Simulation summary

compound; space group; case; functional; remark; result; observed
trigonal HfTe₂; No. 164; -; PBE+D3(BJ); -; ΔEf -0.8 eV/atom; -
monoclinic Pd₂PtTiSi₄; No. 6; neutral Pd(Ti), 32-atom cell; MS2; -; mean density of states in a window of roughly ±0.4 eV centred on EF 0.360 states/eV per atom; -
monoclinic ordered Pt₂Ge₀.₅Si₀.₅; No. 12; neutral Pt(Si), 24-atom cell, from the pure elements; r2SCAN; doubtful: it includes the strain energy of another functional's geometry; formation enthalpy 3.7 eV; -
trigonal ordered In₀.₅Sc₀.₅N(112̄0) surface; No. 156; 5.3 Å film; PBEsol; -; "mean NN distance 2.049 Å; film thickness measured between the outermost atomic centers 3.585 Å; minimum atomic pair distance r_min 2.002 Å"; -
tetragonal ordered Zr₀.₅Ti₀.₅O₂; No. 88; neutral Hᵢ, 24-atom cell, from the pure elements; MACE-MPA-0+D3(BJ) (machine-learned potential); -; formation enthalpy 0.1 eV; -
Al5PAs4; R3m; (11-20) surface, 8.0 Å film; r2SCAN; doubtful: it includes the strain energy of another functional's geometry; surface energy 0.9 J/m2; -
CdHgSTe; R3m; -; r2SCAN; -; V/N 30 Å³/atom; -
monoclinic AlIn₂Cu₃O₆(100) surface; No. 12; 10.1 Å film; PBEsol; -; E_vac − E_VBM 5.0 eV; -
trigonal AlMoSi(0001) surface; No. 153; 8.8 Å film; r2SCAN; doubtful: it includes the strain energy of another functional's geometry; surface energy 2.2 J/m2; -
trigonal AlCuTi(112̄0) surface; No. 156; 5.6 Å film; LDA; doubtful: it includes the strain energy of another functional's geometry; surface energy 1.8 J/m2; -
orthorhombic NiPtSi₂(100) surface; No. 31; 5.2 Å film; PBEsol; -; mean density of states in a window of roughly ±0.4 eV centred on EF 0.451 states/eV per atom; -
Co3NiSi8; Cmmm; neutral B interstitial, 24-atom cell, from the pure elements; PBE; -; formation enthalpy 2.6 eV; -
orthorhombic Nb₂CN(100) surface; No. 44; 9.0 Å film; PBE; -; surface energy 2.7 J/m2; -
YB6; Pm-3m; (111) surface, 11.8 Å film; PBEsol; -; mean density of states in a window of roughly ±0.2 eV centred on EF 0.105 states/eV per atom; -
tetragonal Ga₃Co; No. 136; -; SCAN; -; V/N 15 Å³/atom; volume 15.60 Å³/atom (diffraction)
Ge2SSe; P21/m; sheet, 3 layers; vdW-DF-cx; -; E_vac − E_CBM 3.7 eV; -
NbSSe; -; 2D sheet; PBEsol; doubtful; mean density of states in a window of roughly ±0.4 eV centred on EF 0.651 states/eV per atom; -
baddeleyite (ZrO₂); -; (010) face, 10.4 Å film; LDA; -; E_vac − E_VBM 3.8 eV; -
orthorhombic SnCdLi₂S₄; No. 31; -; PBE; -; hole effective mass (harmonic mean over directions) 0.778 m_0; -
Sc2YN3; P-3m1; (10-10) surface, 11.3 Å film; PBEsol; -; surface energy 3.1 J/m2; -
triclinic BiSbAsPO₁₀; No. 1; -; PBEsol; -; ΔEf -1.2 eV/atom; -
monoclinic NbYO₄(001) surface; No. 13; 10.6 Å film; HSE06@PBE; -; calculated min. direct gap 5.589 eV; bulk NbYO4 (C2/c): band gap 4.1 eV
rhombohedral ordered AlAs₀.₅Sb₀.₅(112̄0) surface; No. 160; 6.3 Å film; PBEsol; -; E_vac − E_VBM 5.1 eV; -
triclinic Sn₃ZrSe₃S₅; No. 1; -; r2SCAN+D3(BJ); -; "density ρ 4.810 g cm⁻³; mean NN distance 2.582 Å; a-axis lattice constant 6.069 Å; b lattice parameter 7.443 Å; c-axis length 7.446 Å; average distance d_avg from Se to the 3 nearest atoms 2.701 Å"; -
RuO2; P42/mnm; -; LDA; -; mean density of states in a window of roughly ±0.4 eV centred on EF 0.680 states/eV per atom; -
monoclinic W₃NbS₈; No. 8; 2D sheet, 2 layers; PBE+D3(BJ); -; cleavage energy Ecl 0.6 J/m2; -
monoclinic Ga2S3; Cc; (010) surface, 9.6 Å film; HSE06@PBE; -; E_vac − E_CBM 3.9 eV; -
LiSi2N3; Cmc21; (110) surface, 4.6 Å film; PET-OMAD-S (machine-learned potential); -; surface energy 1.7 J/m2; -
orthorhombic ordered PbS₀.₅Se₀.₅(100) surface; No. 59; 6.5 Å film; PET-OMat-S (machine-learned potential); -; surface energy 0.5 J/m2; -
trigonal AlGa₂N₂As; No. 156; Cd(Al), 1 in 4; PBEsol; -; "a-axis lattice constant 3.391 Å; c-axis length 8.777 Å; average of the 4 shortest interatomic distances from the doping site 2.248 Å; change in cell volume per atom 3.140 %"; -
orthorhombic In₃PAsSb(010) surface; No. 44; 8.9 Å film; TPSS; -; E_vac − E_CBM 4.0 eV; -
SiGe₃H; -; 2D sheet, with Br for the outermost H; vdW-DF; -; E_vac − E_CBM 4.9 eV; -